## FeO$_{3}$V [No. 146]
r2SCAN results
remark: doubtful; without LO-TO splitting
highest Γ-point phonon frequency: 577 cm^-1

## Cl$_{4}$NaOTa [No. 5]
MACE-MPA-0+D3(BJ) (machine-learned potential) results
bulk modulus K: 24 GPa

## C14 Be$_{2}$V [No. 194]
PBEsol results
near-Fermi-level density of states (DOS, window half-width ≈ 0.4 eV): 0.800 states/eV per atom

## HgMoO$_{4}$ [No. 15], +1.2% equibiaxial strain in (100)
r2SCAN results
cell length b: 6.210 Å
c-axis lattice parameter: 5.200 Å
density ρ: 7.131 g/cc
⟨d$_{NN}$⟩: 1.845 Å
minimum first-shell distance around Mo: 1.720 Å
largest Mo–ligand distance in the first coordination shell: 1.940 Å
experiment: HgMoO4 (C2/c): a = 11.282, b = 6.055, c = 5.154 Å (structure determination, on the paper's own axes)

## CdPb$_{5}$Se$_{3}$Te$_{3}$ [No. 156]
PBEsol0 results
computed E$_{g}$ (direct): 1.511 eV
modulus of rigidity (Hill average): 21.39 GPa
Young's modulus (Voigt–Reuss–Hill average): 56.64 GPa
elastic constant C$_{11}$: 76.50 GPa
elastic constant C$_{12}$: 43.77 GPa
elastic constant C$_{13}$: 41.78 GPa

## Br$_{5}$Ca$_{2}$ClLi$_{2}$ [No. 1]
PBEsol results
relative permittivity ε$_{r}$ (electronic contribution, averaged over directions): 3.334
orientationally averaged refractive index in the long-wavelength limit: 1.826

## NiPdV$_{4}$ [No. 65], +3% equibiaxial strain in (001)
r²SCAN+rVV10 results
average volume per atom: 13.0 Å3/atom

## Ga$_{2}$GdIr$_{2}$ [No. 139], under uniaxial strain of -1% in the [001] direction
PBEsol+SOC results
near-Fermi-level density of states (DOS, window half-width ≈ 0.2 eV): 0.543 states/eV per atom
maximum site-projected spin moment: 6.763 μB
largest absolute orbital contribution to an atom's magnetic moment: 0.038 μB